At the HSE06 level, Pb2ScNbO6 (space group C2/m) shows a calculated E$_g$^dir of 3.484 eV and a median optical transition energy of 7.536 eV. Experiment gives Pb2ScNbO6 (alloy, Pm-3m) a band gap of 3.2 eV (optical absorption edge). According to HSE06, strontium dioxide (space group #62) (under biaxial strain of -1.6% in the (001) plane) has a calculated E$_g$^dir of 4.728 eV and a median optical transition energy of 11.60 eV. At the LDA level, C7H4Cl2O (space group P21) (+3% biaxial strain in the (001) plane) shows a calculated E$_g$^dir of 2.706 eV. According to HISS, carbon bisulfide (space group #136) (at a pressure of 4 GPa) has a calculated E$_g$^dir of 3.582 eV. At the HSE06 level, α-Y2Si2O7 (space group P-1) (+1% uniaxial strain along [001], other dimensions held) shows a calculated E$_g$^dir of 6.643 eV. According to HSE06, InLaRb$_2$Te$_4$ (space group #10) has a calculated E$_g$^dir of 0.698 eV and an orientationally averaged effective hole mass (harmonic average) of 0.406 m_e. At the SCAN level, sodium octafluorotantalate (space group #15) (at a pressure of 8 GPa) shows a calculated E$_g$^dir of 5.675 eV. According to HSE06, Cl$_6$Cs$_2$KRh (space group #225) (same cell size and shape as Cs$_2$AgRhCl$_6$) has a calculated E$_g$^dir of 3.577 eV and a median optical transition energy of 11.52 eV. According to HSE06, La$_4$O$_7$Pd (space group #12) (uniaxial strain ε = +0.5% along [001]) has a calculated E$_g$^dir of 2.595 eV, a strain-induced change in total energy of 0.103 meV/atom and a σ (uniaxial, tension positive) of 0.590 GPa. According to HSE06+D3, Bi$_3$O$_2$S$_3$ (space group #139) (at a pressure of 2 GPa) has a calculated E$_g$^dir of 0.671 eV. According to DD-r2SCANH, C$_6$H$_{10}$N$_2$O$_4$ (space group #72) (at a pressure of 6 GPa) has a calculated E$_g$^dir of 3.326 eV. At the HISS+SOC level, LiLu$_2$NbO$_6$ (space group #14) (under biaxial strain of +0.8% in the (010) plane) shows a calculated E$_g$^dir of 6.084 eV.